Computed values

Within r²SCAN, cubic hafnium niobium carbide (HfNb3C4) (Pm-3m, no. 221) is found to have a volume of 12 Å^3/atom.
tetragonal Mg2GeSn (I4/mmm, no. 139) was studied in r2SCAN+D3(BJ), where its volume equals 21 Å^3/atom.
Within HSE12, monoclinic Sr-Ca-Ag-Zn compound Sr3Ca3Ag4Zn2 (C2/m, no. 12) is found to have a volume of 29 Å^3/atom.
tetragonal hafnium titanium nitride (Hf2Ti2N3) (I4/mmm, no. 139) was studied in r²SCAN, where its volume equals 12 Å^3/atom.
hexagonal titanium zinc nitride (Ti2ZnN) (P63/mmc, no. 194) (uniaxial strain ε = +2.4% along [1-100]) was studied in HSE, where its volume equals 13 Å^3/atom.
orthorhombic zinc tin oxide (Zn2SnO4) (Cmmm, no. 65) was studied in GGA-PBEsol, where its volume equals 12 Å^3/atom.
Within HSE, orthorhombic tin silicide (SnSi3) (Imm2, no. 44) is found to have a volume of 23 Å^3/atom.
Within mBEEF, rhombohedral Ga4AlBN6 (R3, no. 146) (P = 6 GPa) (remark: doubtful: the pseudopotential, basis or grid may have caused an error) is found to have a volume of 10 Å^3/atom.
tetragonal indium aluminum phosphide (InAlP2) (I-42d, no. 122) ((001) in-plane biaxial strain of -1.5%) was studied in LAK, where its volume equals 23 Å^3/atom.
orthorhombic Ni-Ag compound NiAg5 (Cmmm, no. 65) was studied in GGA-PBEsol, where its volume equals 16 Å^3/atom.
Within vdW-DF-cx, hexagonal Au-Pd compound Au3Pd (P63/mmc, no. 194) is found to have a volume of 17 Å^3/atom.
Within r²SCAN, trigonal scandium yttrium aluminum nitride (Sc2YAl3N6) (P3m1, no. 156) is found to have a volume of 10 Å^3/atom.
Within PET-MAD-S 1.6 (machine-learned potential), Cs2LiInF6 (P-3m1) is found to have a volume of 18 Å^3/atom.
Within GGA-PBEsol, antiperovskite Mg3NSb (P = 6 GPa) is found to have a volume of 15 Å^3/atom.
Within B3LYP+SOC, rhombohedral magnesium cadmium selenide (MgCd4Se5) (R3m, no. 160) is found to have a volume of 30 Å^3/atom.
YBi3O4Se2 (Amm2) was studied in PET-MAD-S 1.6 (machine-learned potential), where its volume equals 18 Å^3/atom.
Ti3Mo2Si2C7 (R3m) (-0.75% biaxial strain in the (0001) plane) was studied in r²SCAN, where its volume equals 12 Å^3/atom.
rhombohedral HgSc4As4Se (R3m, no. 160) (uniaxial strain ε = +3% along [11-20]) was studied in HSE, where its volume equals 29 Å^3/atom.
rhombohedral ZnCd4S2Se3 (R3m, no. 160) ((0001) in-plane biaxial strain of -2%) was studied in PET-OMAD-S (machine-learned potential), where its volume equals 25 Å^3/atom.
Within SCAN, tetragonal V-Cu-Zn compound VCu2Zn (P4/mmm, no. 123) is found to have a volume of 12 Å^3/atom.
Within HSE, tetragonal barium aluminum silver silicide (BaAl2AgSi) (I4mm, no. 107) is found to have a volume of 22 Å^3/atom.
orthorhombic V-Cu compound VCu2 (Cmcm, no. 63) was studied in GGA-PBEsol, where its volume equals 12 Å^3/atom.
cubic silver lithium gallium fluoride (Ag2LiGaF6) (Fm-3m, no. 225) was studied in GGA-PBEsol, where its volume equals 12 Å^3/atom.
monoclinic SnPb2ZnSeTe3 (Pm, no. 6) was studied in HSE, where its volume equals 32 Å^3/atom.
Within PET-OMAD-S (machine-learned potential), rhombohedral In4NP3 (R3m, no. 160) is found to have a volume of 23 Å^3/atom.
SbGa3Se4S2 (Cm) was studied in PET-MAD-S 1.6 (machine-learned potential), where its volume equals 26 Å^3/atom.
orthorhombic zinc aluminum oxide (ZnAl2O4) (Cmcm, no. 63) was studied in GGA-PBEsol, where its volume equals 9 Å^3/atom. Experimentally, ZnAl2O4 (Fd-3m) has a volume of 9.44 Å³/atom (diffraction).
Within HSE, tetragonal Mg2OS (I-42d, no. 122) is found to have a volume of 16 Å^3/atom.
orthorhombic Mo-Pt-Pd compound Mo2PtPd3 (Pmm2, no. 25) was studied in GGA-PBEsol, where its volume equals 15 Å^3/atom.
Within WC, tetragonal calcium iridium gallium silicide (Ca2Ir2GaSi) (P4mm, no. 99) is found to have a volume of 20 Å^3/atom.
Within DFT-LDA, rhombohedral titanium tin platinum sulfide (TiSnPtS6) (R3, no. 146) ((0001) in-plane biaxial strain of -2.4%) is found to have a volume of 19 Å^3/atom.
hexagonal Zr4C2SbTe (P-6m2, no. 187) was studied in GGA-PBEsol, where its volume equals 18 Å^3/atom.